monoclinic AlNbO4 (space group C2/m) / DFT-PBEsol / lowest zone-center optical phonon frequency (negative if imaginary): 120.2 cm^-1 / average lattice thermal conductivity at 300 K: 15.96 W/m-K / average lattice thermal conductivity of the isotopically pure crystal at 300 K: 15.97 W/m-K [observed: thermal conductivity = 2 W/(m K) (polycrystal, 90.6% dense, 298 K, laser flash with DSC heat capacity)]
ordered Mg0.25Zn0.75Te (space group P-43m, cubic) / DFT-r2SCAN / lowest zone-center optical phonon frequency (negative if imaginary): 55.76 cm^-1 / average high-frequency dielectric constant: 7.030 / n∞ (orientational average): 2.651 / birefringence (ne − no): 0.000
Zr4CoPd (space group P4/mmm) / EAM (force field) / lowest zone-center optical phonon frequency (negative if imaginary): 82.43 cm^-1
Ta3NbRh4In2 (space group Amm2, orthorhombic), (010) in-plane biaxial strain of +1.6% / DFT-r2SCAN / lowest zone-center optical phonon frequency (negative if imaginary): 60.09 cm^-1
CaYB4 (space group P6/mmm, hexagonal) / HSEsol+SOC / lowest zone-center optical phonon frequency (negative if imaginary): 188.0 cm^-1
Cd2HgZnSe3S (space group Pmm2), -2.4% biaxial strain in the (001) plane / DFT-HSE06 / lowest zone-center optical phonon frequency (negative if imaginary): 24.82 cm^-1
Heusler FeCo2Sn / DFT-HSE06 / lowest zone-center optical phonon frequency (negative if imaginary): 152.9 cm^-1
SeO2 (selenium(IV) oxide) (space group P4_2/mbc, tetragonal) / HSE06+D3(BJ) / lowest zone-center optical phonon frequency (negative if imaginary): 45.30 cm^-1